| Compound | Space group | measured | Functional | Volume [Å³ per atom] |
|---|---|---|---|---|
| CdPd₃S₄ | Pm3̄n, cubic | - | DFT-r2SCAN | 18.2 |
| Sr | Im-3m | Sr (Fm-3m): volume = 56.32 Å³/atom (diffraction) | DFT-r2SCAN | 55.6 |
| La₂FeRhO₆ | R3̄, rhombohedral | - | r²SCAN+U | 12.3 |
| Cs₂LuIO₆ | Fm3̄m, cubic | - | r²SCAN+rVV10 | 14.8 |
| LiCa₄MnOs₂O₁₂ | P2₁/c, monoclinic | - | r²SCAN+U | 11.3 |
| ZrS | P4/nmm, tetragonal | volume = 19.88 Å³/atom (diffraction) | DFT-PBE | 18.0 |
| Mn₃Fe₂B₂ | Amm2, orthorhombic | - | DFT-PBE | 9.6 |
| Cu₃Mn₂O₄F₂ | C2/m, monoclinic | - | DFT-r2SCAN | 11.4 |